Computed values

formula, space group, case, method, remark, result, experimental value
Ta3Al3C5 (tantalum aluminum carbide), P63/mmc, -, PET-MAD-S 1.6 (machine-learned potential), -, C44 175.8 GPa; isotropic Poisson ratio (VRH) 0.222; aggregate compressional wave velocity VP 6.534 km s⁻¹; transverse sound velocity vt of the polycrystalline aggregate 3.907 km s⁻¹; Debye characteristic temperature from elastic data 575.9 K, -
RuFeAl2, P4/mmm, at 6 GPa, PW91, -, average DOS within approximately ±0.2 eV of the Fermi level 0.907 states/eV per atom; mean carrier speed at the Fermi energy 3.612 10⁵ m/s; degree of spin polarisation around EF -45.47 %; largest local spin magnetic moment μ_spin 0.772 μB, -
BaCaZr2O6 (barium calcium zirconium oxide), P4/mmm, -, DFT (PBE), -, calculated lowest direct band-gap energy E_dir 3.569 eV, -
CdSnO2 (cadmium tin oxide), P4mm, -, r2SCAN+D3(BJ), -, calculated lowest direct band-gap energy E_dir 1.276 eV, -
VPt2Si3, Pmc21, -2.4% biaxial strain in the (001) plane, DFT (PBEsol), -, average DOS within approximately ±0.4 eV of the Fermi level 0.331 states/eV per atom; strain energy 19.68 meV per atom; average in-plane stress (tensile positive) -9.572 GPa, -
In2GaSb3 (indium gallium antimonide), P3m1, "uniaxially strained by -3% along [0001], zero transverse strain", DFT (PBEsol), -, mean nearest-neighbour distance 2.706 Å; shortest bond length from In to its first coordination sphere 2.768 Å; longest center-to-vertex distance in the In coordination polyhedron 2.778 Å, -
TaNb2C3 (tantalum niobium carbide), Immm, -, PET-OMat-S (machine-learned potential), -, lowest ω_opt(Γ) (< 0 if imaginary) 118.0 cm-1, -
ScAgO3 (scandium silver oxide), P63cm, -, HSE06 hybrid DFT, -, calculated bandgap 0.42 eV, -
Ta5TiC6 (tantalum titanium carbide), C2/m, "biaxial ε∥ = +1.2%, (001) plane", DFT (PBE), -, average DOS within approximately ±0.4 eV of the Fermi level 0.310 states/eV per atom, -
cubic SrZrO3, Pm-3m, -, DFT (PBE), -, mean atomic volume 14.6 Å³/atom, SrZrO3 (Pnma): volume 13.79 Å³/atom (diffraction)
rock-salt AgCl, -, -, DFT (PBE), without LO-TO splitting, highest-frequency Γ mode without LO–TO splitting 95 cm-1, "highest zone-centre phonon 105 cm⁻¹ (290 K, far-infrared reflection)"
SrAg2Si2, I4/mmm, +2% biaxial strain in the (001) plane, PET-OMAD-S (machine-learned potential), without LO-TO splitting, highest-frequency Γ mode without LO–TO splitting 413 cm-1, -
NaBiSn2O6 (sodium bismuth tin oxide), P4mm, under 4.5 GPa pressure, DFT (PBE), -, calculated bandgap 1.31 eV, -
ordered GaAs0.75P0.25, P-43m, -, GFN1-xTB (tight binding), -, mean atomic volume 23.6 Å³/atom, -
paraelectric NbLiO3, -, under 10 GPa pressure, rev-vdW-DF2, -, calculated lowest direct band-gap energy E_dir 2.715 eV, "NbLiO3 (R3c) at ambient pressure: smallest direct gap 4.3 eV (single crystal, 298 K, direct transition)"
MgCdPb2O4 (magnesium cadmium lead oxide), P4mm, -, TPSS, -, calculated lowest direct band-gap energy E_dir 1.659 eV, -
Lu2ScAlO6, R-3, +2.25% shear strain between [1-100] and [0001], PET-OMAD-S (machine-learned potential), -, strain energy 0.931 meV per atom; shearing stress (τ) 1.174 GPa, -
strontiofluorite (SrF2), -, under 2 GPa pressure, DFT (PBE), -, mean atomic volume 16.3 Å³/atom, SrF2 (Fm-3m) at ambient pressure: volume 16.26 Å³/atom (diffraction)
Zn2Mn3O8 (zinc manganese oxide), C2/m, -, r2SCAN meta-GGA, -, largest local spin magnetic moment μ_spin 2.950 μB, -
ZnHgSeTe, R3m, "biaxial ε∥ = -1%, (10-10) plane", HSE06 hybrid DFT, -, calculated lowest direct band-gap energy E_dir 0.581 eV, -
CuCo7 intermetallic, P4/mmm, -, PET-OMat-S (machine-learned potential), -, bulk elastic modulus 179 GPa, -
CaCdZnO3, P3m1, -, RPBE, -, calculated bandgap 0.77 eV, -
Nb3Hf3C2N4, Cm, -, PET-OMat-S (machine-learned potential), -, E_f -1.23 eV atom⁻¹, -
Co2NiSi6 (cobalt nickel silicide), I4/mmm, "biaxial ε∥ = -1.2%, (001) plane", DFT (PBEsol), -, mean atomic volume 12.5 Å³/atom, -
CdS (cadmium sulfide), R3m, -, PBE+D3(BJ), -, mean atomic volume 25.3 Å³/atom, CdS (F-43m): volume 24.81 Å³/atom (diffraction)
Cs2HF, R-3m, -, DFT (PBE), -, lowest ω_opt(Γ) (< 0 if imaginary) 36.77 cm-1, -
ordered Ga0.75Al0.25N, Cm, "biaxial ε∥ = +2%, (100) plane", DFT (PBE), -, longest center-to-vertex distance in the Al coordination polyhedron 1.946 Å; (100) out-of-plane strain -0.907 %, -
TiZr2GeO8, Cm, -, r2SCAN meta-GGA, -, cell length a 12.52 Å; b 3.852 Å; c lattice constant 6.854 Å; density 4.519 g/cm3; mean nearest-neighbour distance 1.889 Å; conventional unit-cell parameter β 106.6 deg, -
NbW2Ge3Si3, I4mm, -, optB88-vdW, -, average DOS within approximately ±0.2 eV of the Fermi level 0.270 states/eV per atom, -
hexagonal diamond (C), -, -, DFT (PBEsol), -, C33 1337 GPa; C44 462.0 GPa; isotropic Poisson ratio (VRH) 0.076; calculated Vickers hardness (empirical relation) 80.45 GPa; aggregate compressional wave velocity VP 18.12 km s⁻¹; transverse sound velocity vt of the polycrystalline aggregate 12.27 km s⁻¹, "C (cubic, Fd-3m): transverse speed of sound 12.31 km/s (298 K, quasi-isotropic); C (diamond, Fd-3m): Poisson's ratio 0.07 (298 K), Vickers hardness 10000 kgf/mm² (natural), longitudinal speed of sound 18.35 km/s (293 K)"
HgB2TiO6, R-3, +1.5% biaxial (0001) strain at constant perpendicular cell length, DFT (PBE), -, calculated lowest direct band-gap energy E_dir 2.240 eV, -
Ge, Ia-3, -, DFT (PBEsol), without LO-TO splitting, highest-frequency Γ mode without LO–TO splitting 251 cm-1, "Ge (diamond, Fd-3m): highest zone-centre phonon 300.7 cm⁻¹ (single crystal, 298 K, Raman scattering)"